Calculated properties

When CaZrPbO5 (P-1) is calculated with DFT (PBEsol), the ΔE_f is -2.4 eV/atom.

We ran DFT (r2SCAN) on Ru2CoAl4 (R-3m, #166) (-2% [11-20] uniaxial strain) and found that its c is 20.03 Å, its density ρ is 6.246 g/cm³, its mean nearest-neighbor separation is 2.499 Å, its smallest first-neighbour distance of cobalt is 2.515 Å, its maximum first-shell Co–neighbour separation r_max is 2.565 Å and its mean lateral strain ε_lat is 0.650 %.

We ran SG4 on CuGa3P2S2 (P-4m2, #115) and found that its ΔE_f is -0.4 eV/atom.

When Tl2SiSe3 (phase not stated) is measured, the band gap is 2.1 eV. We ran DFT (LDA) on Tl2SiSe3 (P-1, #2) and found that its calculated band-gap energy is 1.4 eV.

When Au2Ga2SSe3 (C2, #5) is calculated with HSEsol, the volume is 23 A^3/atom.

We ran MN15 on BeSiP2 (I-42d) and found that its calculated band-gap energy is 3.1 eV.

We ran MACE-MPA-0 (machine-learned potential) on HfRh2Ni (P4/mmm, #123) and found that its ΔE_f is -0.7 eV/atom.

We ran DFT (r2SCAN) on CaPtAs2O8 (C2/m, #12) (under biaxial strain of +1% in the (001) plane) and found that its unit cell dimension a is 8.086 Å, its b is 5.514 Å, its c is 7.056 Å, its density ρ is 5.417 g/cm³, its mean nearest-neighbor separation is 1.769 Å and its maximum first-shell O–neighbour separation r_max is 1.736 Å.

We ran WC on SrRhGa6 (P4/mmm, #123) and found that its volume is 19 A^3/atom.

We ran BLYP on ZrPt2O6 (P-31m, #162) and found that its wavenumber of the lowest-lying optical phonon at the Brillouin zone centre (negative if imaginary) is 151.8 cm⁻¹.

We ran LDA (VWN) on Nb2WB6 (R-3m, #166) and found that its mean density of states in a window of roughly ±0.2 eV centred on E_F is 0.411 states/eV per atom.

We ran LAK on Pb3GeSn2 (P3m1, #156) and found that its mean density of states in a window of roughly ±0.2 eV centred on E_F is 0.167 states/eV per atom.

When NbTa7 (P4/mmm, #123) is calculated with PET-OMat-S (machine-learned potential), the ΔE_f is 0.0 eV/atom.

Experiment gives unstrained CuGaO2 (Pna21) a band gap of 1.47 eV (powder, diffuse reflectance absorption edge). We ran DFT (r2SCAN) on delafossite CuGaO2 (under biaxial strain of +0.5% in the (10-10) plane) and found that its calculated lowest direct bandgap is 2.132 eV.

When CuAgHgSnS4 (I-4) (+2.25% biaxial strain in the (001) plane) is calculated with DFT (r2SCAN), the E(ε) − E(0) is 3.783 meV per atom and the mean biaxial stress (tension positive) is 1.167 GPa.

When HgMg2S3 (Cm, #8) is calculated with hybrid DFT (HSE06), the volume is 24 A^3/atom.

We ran DFT (PBEsol) on Y2AgAuTe (P-6m2) (at 6 GPa) and found that its ΔV/V_0 is -6.867 %.

When YZn3Ru2 (Cmmm) (on the lattice of YZn3Co2) is calculated with WC, the mean density of states in a window of roughly ±0.2 eV centred on E_F is 0.491 states/eV per atom.

When Ca2PdAu (Amm2, #38) is calculated with DFT (PBEsol), the incompressibility is 54 GPa.

We ran DFT (LDA) on MgAgInSi (Cm, #8) and found that its mean density of states in a window of roughly ±0.2 eV centred on E_F is 0.339 states/eV per atom and its mean Fermi velocity ⟨v_F⟩ is 6.330 10⁵ m/s.

We ran DFT (r2SCAN) on VReP2 (P-3m1, #164) and found that its unit cell dimension a is 3.164 Å, its c is 6.227 Å, its density ρ is 9.196 g/cm³, its mean nearest-neighbor separation is 2.384 Å and its mean Re–neighbor distance (6 nearest neighbors) is 2.435 Å.

We ran DFT (PBEsol) on NbTaAl2 (Cmmm, #65) and found that its wavenumber of the lowest-lying optical phonon at the Brillouin zone centre (negative if imaginary) is 93.81 cm⁻¹.

We ran DFT (r2SCAN) on CdIr2Ge2 (I4/mmm) and found that its mean density of states in a window of roughly ±0.2 eV centred on E_F is 0.269 states/eV per atom, its C11 is 194.8 GPa, its C12 is 161.3 GPa, its C13 is 108.3 GPa, its C33 is 241.2 GPa and its C44 is -0.28 GPa.

When SrMgO2 (R-3m, #166) is calculated with vdW-DF2, the calculated band-gap energy is 3.4 eV.